compound; space group; system; experiment; method; remark; result
WMn; Pm-3m; -; -; SCAN; "not the ground state; doubtful"; net magnetic moment 0.58 μB per atom
Al2Zr2O7; C2/m; -; -; DFT-PBEsol; -; mean electron effective mass 1.11 electron masses
Ti3Ta3C4Si2; P3m1; -; -; SevenNet-0 (machine-learned potential); -; "shear modulus (Hill average) 84.74 GPa; Young's modulus (Hill average) 223.5 GPa; elastic constant C11 305.1 GPa; elastic constant C12 142.4 GPa; elastic constant C13 166.8 GPa; elastic constant C33 288.4 GPa"
ordered SnS1.25Se0.75; P3m1; -; -; PBE+D3(BJ); -; volume 23.6 Å³ per atom
Li3Fe3TeO8; R-3m; uniaxially strained by +1.6% along [0001]; -; DFT-PBEsol; -; "largest spin moment on one atom 3.742 μB; energy relative to the unstrained cell 0.775 meV/atom; uniaxial stress, positive in tension 1.967 GPa"
HfCrCN; P3m1; -; -; DFT (LDA); -; calculated band gap 0.00 eV
KNaTiO3; C2/c; uniaxially strained by +3% along [010]; -; DFT-PBE; doubtful; mean electron effective mass 3.99 electron masses
thortveitite-type Mg2As2O7; C2/m; -1% uniaxial strain along [100]; "Mg2As2O7 (C2/m): a = 6.567, b = 8.524, c = 4.739 Å (X-ray diffraction, on the paper's own axes); unstrained Mg2As2O7 (thortveitite type, C2/m): density 4.004 g/cm³ (X-ray density)"; DFT-PBE; -; "lattice constant a 6.548 Å; lattice constant b 8.701 Å; lattice constant c 4.849 Å; density 3.829 g/cm³; mean distance to the nearest neighbour 1.777 Å; shortest distance from As to its first shell of neighbours 1.705 Å"